DFT results

| crystal | symmetry | case | functional | remark | result | experiment |
|---|---|---|---|---|---|---|
| palladium | Fm-3m, cubic | - | TPSS | - | atomic volume 14.9 Å^3/atom | volume 14.75 Å³/atom (diffraction) |
| stishovite (SiO2) | P42/mnm | at 12 GPa | HSE | - | calculated electronic band gap 7.86 eV | SiO2 (P42/mnm) at ambient pressure: optical gap 8.75 eV (single crystal, 290 K, optical absorption threshold) |
| In3AlN4 | Pm, monoclinic | under biaxial strain of +0.75% in the (100) plane | GGA-PBEsol | - | hole effective mass (harmonic mean over directions) 0.163 m0; strain energy 1.213 meV/atom; mean biaxial stress (tension positive) 2.084 GPa | - |
| VSe2 | - | sheet, +3% uniaxial strain along a shortest lattice vector, other dimensions held | GGA-PBE | - | mean NN distance 2.494 angstrom; vertical height h between the lowest and highest atoms 3.119 angstrom; shortest bond length from V to its first coordination sphere 2.494 angstrom; longest center-to-vertex distance in the V coordination polyhedron 2.515 angstrom | - |
| InAlN2 | P3m1 | +1% biaxial strain in the (0001) plane | LDA | - | calculated electronic band gap 1.11 eV | Al0.5In0.5N (alloy, wurtzite, P63mc): optical gap 2.56 eV (film, sputtered on sapphire, degenerate n-type 10^20-10^21 cm-3, Burstein-Moss shifted) |
| InLiO | P4/mmm | +1% biaxial strain in the (001) plane | LDA | - | atomic volume 13.0 Å^3/atom | - |
| PtCo7Si4 | Pmm2 | - | GGA-PBEsol | - | near-Fermi-level density of states (DOS, window half-width ≈ 0.4 eV) 0.959 states/eV per atom; spin polarization near the Fermi level -7.54 %; max. atomic spin moment ms 0.269 μ_B | - |
| SnGeO4 | Cmmm, orthorhombic | under biaxial strain of -1.5% in the (010) plane | WC | - | hole effective mass (harmonic mean over directions) 1.386 m0 | - |
| LaIn3 | Pm-3m, cubic | - | GGA-PBE | doubtful | average electron speed at the Fermi level 5.917 10⁵ m/s | - |
| niobium(V) oxide | I4/mmm, tetragonal | - | GGA-PBE | - | atomic volume 19.3 Å^3/atom | Nb2O5 (C2/c): volume 11.91 Å³/atom (diffraction) |
| Ta4Nb4As3P5 | Pm, monoclinic | uniaxially strained by +0.8% along [100] | GGA-PBE | - | atomic volume 16.6 Å^3/atom | - |
| Eu2NiGa3 | P63/mmc | - | PBE+U | - | unit-cell parameter a 5.793 angstrom; unit cell dimension c 8.560 angstrom | - |
| InB2N3 | Cmc21, orthorhombic | under biaxial strain of -1.5% in the (100) plane | PBE0@PBE | - | calculated electronic band gap 3.12 eV | - |
| KCu2VSe4 | Ama2, orthorhombic | - | GGA-PBE | - | unit-cell parameter a 7.743 angstrom; unit-cell edge length b 18.90 angstrom; unit cell dimension c 5.623 angstrom; volumetric mass density 4.302 g/cm^3; mean NN distance 2.493 angstrom; shortest bond length from Se to its first coordination sphere 2.305 angstrom | a = 7.58, b = 18.484, c = 5.565 Å (293 K, diffraction, on the paper's own axes) |
| MgZnO2 | P3m1 | -1% biaxial strain in the (0001) plane | PET-MAD-S 1.6 (machine-learned potential) | - | atomic volume 11.7 Å^3/atom | - |
| SiGe | Imm2 | - | r²SCAN | - | modulus of rigidity (Hill average) 47.64 GPa; Hill Young's modulus EH 118.6 GPa; polycrystalline Poisson's ratio ν (Hill average) 0.245; calculated Vickers hardness (empirical relation) 7.194 GPa; longitudinal sound speed in the polycrystalline material 6.169 km s⁻¹ | - |